Simulation summary

GeSi₃O₈ (C2), neutral fluorine at an interstitial site, periodic cell with 24 atoms / HSE06@PBE / theoretical largest energy gap near the Fermi level 5.508 eV / theoretical occupied-unoccupied gap 0.943 eV / net magnetic moment of the simulation cell (spin only) 1 μ_B / largest local spin magnetic moment μ_spin 0.212 μ_B
GaAlAs2 (Cm), neutral As vacancy (site 2 of 6), 36-atom cell / PBEsol+D3(BJ) / theoretical largest energy gap near the Fermi level 0.287 eV / theoretical occupied-unoccupied gap 0.000 eV
zinc-blende germanium carbide, nitrogen atom occupying a carbon lattice site, 1 of 16 replaced / PBE / theoretical largest energy gap near the Fermi level 1.306 eV / theoretical occupied-unoccupied gap 0.000 eV
Mo₄Se₇Te (Pm), neutral selenium vacancy (site 5 of 7), periodic cell with 24 atoms / PBE+D3(BJ) / theoretical largest energy gap near the Fermi level 0.202 eV / theoretical occupied-unoccupied gap 0.202 eV
Hf₂PtNiGe₂ (R3m), gallium atom occupying a germanium lattice site (4-fold site), 1 of 8 replaced / PBEsol / theoretical largest energy gap near the Fermi level 0.671 eV / theoretical occupied-unoccupied gap 0.000 eV
pyrargyrite silver thioantimonite / PBE0@PBE / theoretical largest energy gap near the Fermi level 1.858 eV / theoretical occupied-unoccupied gap 1.858 eV [experiment: optical gap 1.93 eV (pyrargyrite, single crystal, 300 K, synthetic crystal, absorption edge)]
InGaP2 (P3m1) / r2SCAN / theoretical largest energy gap near the Fermi level 1.088 eV / theoretical occupied-unoccupied gap 1.088 eV [experiment: InGaP2 (phase not stated): band gap 1.86 eV (lattice-matched to GaAs; varies with ordering)]
YAlN₂ (R-3m) / SCAN / theoretical largest energy gap near the Fermi level 1.078 eV / theoretical occupied-unoccupied gap 1.078 eV
Sc₂O₂Se (I4/mmm), neutral native selenium interstitial, periodic cell with 25 atoms / PBEsol / theoretical largest energy gap near the Fermi level 0.813 eV / theoretical occupied-unoccupied gap 0.813 eV
MgZnO₂ (Amm2), ε_biaxial = -0.5%, strain plane (10-10) / HSE06@PBE / theoretical largest energy gap near the Fermi level 3.007 eV / theoretical occupied-unoccupied gap 3.007 eV [experiment: MgZnO2 (alloy, P63mc): band gap 4.5 eV (film)]
MgSn₃Zn₂O₆ (Pm), neutral tin vacancy (site 3 of 3), periodic cell with 24 atoms / r²SCAN0 / theoretical largest energy gap near the Fermi level 2.357 eV / theoretical occupied-unoccupied gap 2.357 eV
Ga₅AlN₆ (P3m1), neutral copper at an interstitial site, periodic cell with 48 atoms / PW91 / theoretical largest energy gap near the Fermi level 2.071 eV / theoretical occupied-unoccupied gap 0.000 eV
InAl5N6 (P3m1), C substituting for N (site 4 of 6), 5.56% C / LDA (remark: doubtful: the moment doesn't fit the electron count, so bands are partly filled on this k-mesh) / theoretical largest energy gap near the Fermi level 1.028 eV / theoretical occupied-unoccupied gap 0.000 eV
WSeTe (P63mc), Sn substituting for W, under -1.5% of biaxial strain in the (0001) plane, 1 in 8 / r²SCAN+rVV10 / theoretical largest energy gap near the Fermi level 0.209 eV / theoretical occupied-unoccupied gap 0.209 eV
InGaSeTe (P-6m2), -0.5% biaxial strain in the (0001) plane, indexed on the ordered cell / r²SCAN+D3(BJ) / theoretical largest energy gap near the Fermi level 0.305 eV / theoretical occupied-unoccupied gap 0.305 eV
2H-molybdenum(IV) sulfide / HSE06 / theoretical largest energy gap near the Fermi level 1.339 eV / theoretical occupied-unoccupied gap 1.339 eV
rock-salt magnesium selenide / HSE06 / theoretical largest energy gap near the Fermi level 2.671 eV / theoretical occupied-unoccupied gap 2.671 eV [experiment: MgSe (zincblende, F-43m): band gap 4.0 eV]
ZrSn₃Se₈ (P-3m1), iodine atom occupying a selenium lattice site (next to 3 Sn), I doping level: 4.17% / r²SCAN+D3(BJ) / theoretical largest energy gap near the Fermi level 0.433 eV / theoretical occupied-unoccupied gap 0.000 eV
WMoS2Se2 (P-6m2), Cr substituting for Mo, 1 in 4 / HSEsol (remark: doubtful: the step to a band edge, which was taken from another method's bands, may not hold here) / theoretical largest energy gap near the Fermi level 0.671 eV / theoretical occupied-unoccupied gap 0.671 eV [experiment: WMoS2Se2 (alloy, P63/mmc): optical gap 1.74 eV (nanostructure, UV-Vis absorbance)]
Zr₃PtS₈ (R-3m), neutral oxygen at an interstitial site, periodic cell with 24 atoms / PBE / theoretical largest energy gap near the Fermi level 0.214 eV / theoretical occupied-unoccupied gap 0.000 eV
beta-digallium triselenide, neutral selenium vacancy (site 2 of 3), periodic cell with 30 atoms / HSE06@PBE / theoretical largest energy gap near the Fermi level 2.006 eV / theoretical occupied-unoccupied gap 2.006 eV [experiment: undoped Ga2Se3 (β, Cc): band gap 2.04 eV (77 K, indirect, electroabsorption)]
HfO₂ (hafnium dioxide) (P4₂/nmc), lanthanum atom occupying a hafnium lattice site, +0.75% biaxial strain in the (001) plane, 1/8 doping / HSE06 / theoretical largest energy gap near the Fermi level 5.793 eV / theoretical occupied-unoccupied gap 0.000 eV / net magnetic moment of the simulation cell (spin only) 1 μ_B / largest local spin magnetic moment μ_spin 0.137 μ_B [experiment: undoped HfO2 (amorphous): band gap 5.7 eV (electron energy loss spectroscopy)]
AuCrO2 (R-3m), Zn substituting for Au, 25% Zn / PBE (remark: doubtful: the moment doesn't fit the electron count, so bands are partly filled on this k-mesh) / theoretical largest energy gap near the Fermi level 0.207 eV / theoretical occupied-unoccupied gap 0.000 eV
SnGeO₄ (P-42₁m) / mBJ / theoretical largest energy gap near the Fermi level 2.769 eV / theoretical occupied-unoccupied gap 2.769 eV